First-principles data

We ran GGA-PBEsol on rhombohedral Sn4Ir3Co in R3 and found that its calculated electronic band gap is 0.00 eV. When rhombohedral ordered SnS0.5Se0.5 in R-3m (lattice fixed to that of Ge2SSe) is calculated with PW91 (remark: doubtful), the calculated electronic band gap is 0.22 eV. When TaNbN2 in Pmma (+1% uniaxial strain along [010]) is calculated with LAK, the calculated electronic band gap is 0.00 eV. When monoclinic Ti5S8 in C2/m (biaxial ε∥ = -1.2%, (001) plane) is calculated with GGA-PBEsol, the calculated electronic band gap is 0.00 eV. We ran SCAN on orthorhombic ordered YSc2.5Al0.5N4 in C222 and found that its calculated electronic band gap is 0.57 eV. When monoclinic ZnCu7 in P2/m (biaxial ε∥ = +0.8%, (001) plane) is calculated with PBE+D3(BJ), the calculated electronic band gap is 0.00 eV. When LuInSi2O7 in C2 is calculated with GGA-PBEsol, the calculated electronic band gap is 3.48 eV. We ran PBE+D3(BJ) on hexagonal YTeCl in P63mc and found that its calculated electronic band gap is 1.40 eV. When cubic ordered Mg0.75Zn0.25O in Pm-3m (biaxial ε∥ = +1%, (001) plane) is calculated with HSE06@PBE, the calculated electronic band gap is 3.87 eV. We ran r2SCAN+D3(BJ) on orthorhombic Sb2Se3 (biaxial ε∥ = -1.5%, (100) plane) (remark: doubtful: the k-points may have missed a band edge, or a crossing of bands) and found that its calculated electronic band gap is 1.05 eV. Measurements on unstrained Sb2Se3 (Pnma) find a band gap of 1.2 eV (300 K). When trigonal ordered MoS0.25Se1.75 in P3m1 is calculated with LDA, the calculated electronic band gap is 0.58 eV. When zinc-blende GaN in F-43m is calculated with HSE06@PBE, the calculated electronic band gap is 2.74 eV. Experimentally, it has a band gap of 3.3 eV (cubic). We ran GGA-PBEsol on orthorhombic HfGeSi2O8 in Pmmm and found that its calculated electronic band gap is 1.61 eV. When orthorhombic ordered Zr0.75Ti0.25S2 in Amm2 (3 GPa) is calculated with HSE, the calculated electronic band gap is 1.30 eV. When trigonal ordered MoS0.5SeTe0.5 in P3m1 is calculated with HSE, the calculated electronic band gap is 0.86 eV. We ran GW (G0W0 from PBE) on trigonal Al3PAsSb in P3m1 (under +0.75% shear between [0001] and [11-20]) and found that its calculated electronic band gap is 1.03 eV. When orthorhombic Ru2SrPbO6 in Imm2 (lattice fixed to that of BaSrRu2O6) is calculated with GGA-PBE, the calculated electronic band gap is 0.00 eV. When cubic AuK2PCl6 in Fm-3m is calculated with GGA-PBE, the calculated electronic band gap is 0.00 eV. When trigonal ZnSiN2 in P3m1 (biaxial ε∥ = +3%, (11-20) plane) is calculated with GW (G0W0 from PBE), the calculated electronic band gap is 1.30 eV. When Zr4N4SO in Cm is calculated with GGA-PBE, the calculated electronic band gap is 2.01 eV. We ran r²SCAN on rhombohedral Sc2Te3 in R-3m and found that its calculated electronic band gap is 0.47 eV. We ran GGA-PBE on rhombohedral ordered Ga0.25Al0.75Sb in R3m ((0001) biaxial strain, ε∥ = +1.5%, ε⊥ = 0) and found that its calculated electronic band gap is 0.23 eV. When cubic Fe in Fm-3m (biaxial ε∥ = +1.6%, (001) plane) is calculated with r²SCAN (remark: doubtful), the calculated electronic band gap is 0.00 eV. Experiment gives unstrained Fe (Im-3m) a band gap of 0 eV (a metal, no gap). When TiN (uniaxial strain ∥ [001]: -2%) is calculated with PBE+D3(BJ)-ATM, the calculated electronic band gap is 0.00 eV. Measurements on unstrained TiN (rock-salt (B1), Fm-3m) find a band gap of 0 eV (a metal, no gap). When InGaSb2 in P3m1 (-1% uniaxial strain along [11-20]) is calculated with revPBE+D3(BJ), the calculated electronic band gap is 0.00 eV. Experiment gives unstrained Ga0.5In0.5Sb (alloy, F-43m) a band gap of 0.43 eV. We ran r²SCAN on rhombohedral GaInNAs in R3m (uniaxial strain ∥ [0001]: -2%) and found that its calculated electronic band gap is 0.00 eV. When monoclinic ordered AlAs0.25Sb0.75 in Cm (0.5 GPa) is calculated with WC, the calculated electronic band gap is 0.84 eV. We ran GFN1-xTB (tight binding) on GaB7N8 in Imm2 (at 0.5 GPa) and found that its calculated electronic band gap is 0.42 eV. We ran HSE06@PBE on cubic HfPbO3 in Pm-3m (4 GPa) and found that its calculated electronic band gap is 3.53 eV. In the lab, HfPbO3 (perovskite, Pbam) at ambient pressure shows a band gap of 3.4 eV (optical measurement). We ran r²SCAN on trigonal YCl in P-3m1 and found that its calculated electronic band gap is 0.00 eV. When ScNbO4 in I41/a (at 5 GPa) is calculated with rev-vdW-DF2, the calculated electronic band gap is 3.32 eV. In experiments on ScNbO4 (monoclinic wolframite-type, P2/c) at ambient pressure, the band gap is 4.8 eV (powder, UV-vis diffuse reflectance). When Sr2ZrTiO6 in Amm2 is calculated with LDA, the calculated electronic band gap is 2.62 eV.